When Ag2GeS3 (space group Cc) (+3% biaxial strain in the (001) plane, other dimensions held) is calculated with r2SCAN, the strain-induced change in total energy is 14.29 meV atom⁻¹ and the average of the two in-plane principal stresses (tension taken as positive) is 3.294 GPa. We ran PBEsol on Ba3Te2O9 (space group R-3m) and found that its V/N is 14.3 Å^3/atom. Experiment gives Ba3Te2O9 (P63/mmc) a volume of 15.19 Å³/atom (diffraction). When Hf2PdNi3Al2 (space group P3m1) (-1% uniaxial strain along [11-20]) is calculated with r2SCAN, the average strain perpendicular to the loading direction is 0.335 %. We ran WC on ordered Cd0.5Mg0.5Se0.5Te0.5 (space group Pmn21) and found that its computed direct band gap is 0.959 eV. We ran OFR2 on Zr3Ir2RhGa3 (space group P-62m) and found that its V/N is 16.8 Å^3/atom. We ran PBEsol on CeSi (space group Pnma) (+1.6% uniaxial strain along [010]) and found that its V/N is 22.4 Å^3/atom. In experiments on unstrained CeSi (Pnma), the volume is 24.42 Å³/atom (diffraction). We ran PET-OMat-S (machine-learned potential) on CoFe8Pt3 (space group P2/m) and found that its Voigt–Reuss–Hill shear modulus is 54.91 GPa, its polycrystalline Young's modulus (Hill) is 144.5 GPa, its Poisson's ratio from the Hill-averaged bulk and shear moduli is 0.316, its polycrystalline longitudinal sound velocity is 4.177 km/s, its vt (polycrystal) is 2.167 km/s and its θD from elastic constants is 307.8 K. We ran r2SCAN on Zr2CoIn8 (space group P4/mmm) and found that its average DOS within approximately ±0.4 eV of the Fermi level is 0.425 states/eV per atom. When Ru2NiAl (space group Fm-3m) is calculated with revTPSS, the average DOS within approximately ±0.2 eV of the Fermi level is 1.129 states/eV per atom and the average band velocity magnitude at EF is 2.729 10⁵ m/s. When NiFe (space group P42/mmc) (started as Pmmm) is calculated with r2SCAN, the ΔHf is -0.09 eV per atom. We ran PET-OMat-S (machine-learned potential) on ScCo2Al5 (space group I4/mmm) and found that its bulk modulus is 107 GPa. We ran PBEsol on TaSiCSn (space group Pmm2) and found that its ΔHf is 0.75 eV per atom. When MoCu (space group R-3m) is calculated with r2SCAN, the computed VBM–CBM gap is 0.00 eV. We ran SevenNet-0 (machine-learned potential) on YAgSe2 (space group P-421m) and found that its ΔHf is -1.24 eV per atom. When Ir3Co4Rh (space group P4mm) is calculated with PBEsol, the average DOS within approximately ±0.2 eV of the Fermi level is 1.265 states/eV per atom, the spin polarisation of the electronic states near the Fermi level is -13.92 %, the largest local spin magnetic moment μ_spin is 1.668 Bohr magnetons and the orbital part of the moment on the most strongly magnetic element is 0.060 Bohr magnetons. When CrCo2PdN (space group P4/mmm) (+2.4% uniaxial strain along [001]) is calculated with PBEsol, the average DOS within approximately ±0.2 eV of the Fermi level is 1.180 states/eV per atom, the spin polarisation of the electronic states near the Fermi level is 7.06 % and the largest local spin magnetic moment μ_spin is 1.853 Bohr magnetons. When TiV2TaSi4 (space group Pmm2) is calculated with PET-OMAD-S (machine-learned potential) (remark: doubtful: it relaxed to a cell whose proportions differ from the given one's by over 8%), the min. optical phonon freq. at Γ (imag. as negative) is 122.5 cm-1. When La2S2HF (space group P-6m2) is calculated with rSCAN, the ΔHf is -2.66 eV per atom. When Hg4MnSe4Te (space group I-4) is calculated with LDA, the computed VBM–CBM gap is 0.00 eV. When Ti3Pd2PtIn3 (space group P-62m) (+3.6% uniaxial strain along [0001]) is calculated with PET-OMat-S (machine-learned potential), the V/N is 18.3 Å^3/atom. We ran r2SCAN on Ti3Ru3C4 (space group P3m1) and found that its V/N is 12.3 Å^3/atom. When CoIrNiAl (space group Pmmm) is calculated with PET-OMat-S (machine-learned potential), the min. optical phonon freq. at Γ (imag. as negative) is 131.5 cm-1. We ran LDA on HfScIr2 (space group P4/mmm) (remark: doubtful: it includes the strain energy of another functional's geometry) and found that its E − E(Fm-3m ordering) is 6.263 meV atom⁻¹. When Mg2RhAl3 (space group R-3m) (at 15 GPa) is calculated with WC, the computed VBM–CBM gap is 0.00 eV. When InSbS3Se (space group P1) is calculated with HSE06, the ΔHf is -0.29 eV per atom. We ran SevenNet-l3i5 (machine-learned potential) on UPdAu4 (space group F-43m) and found that its V/N is 20.0 Å^3/atom. We ran r2SCAN on NaZrPO5 (space group C2/c) (+3.6% biaxial strain in the (001) plane) and found that its lattice parameter a is 7.185 Å, its lattice parameter b is 9.053 Å, its lattice constant c is 7.424 Å, its crystallographic density Dx is 3.494 g/cm^3, its average nearest-neighbour interatomic distance is 1.747 Å and its shortest center-to-vertex distance in the P coordination polyhedron is 1.545 Å. When Pt2NiCu9 (space group Cmmm) (+4.5% biaxial strain in the (001) plane) is calculated with r2SCAN, the V/N is 12.2 Å^3/atom. We ran PET-OMAD-S (machine-learned potential) on AlB5N3P3 (space group Cm) and found that its bulk modulus is 178 GPa. We ran rSCAN on Ba3SiO (space group Pm-3m) and found that its V/N is 31.2 Å^3/atom. When Mo2V2C3 (space group R3m) (at 16 GPa) is calculated with r2SCAN, the relative volume variation is -4.782 %. When NbFe2Al (space group P4/mmm) is calculated with PBEsol, the bulk modulus is 213 GPa.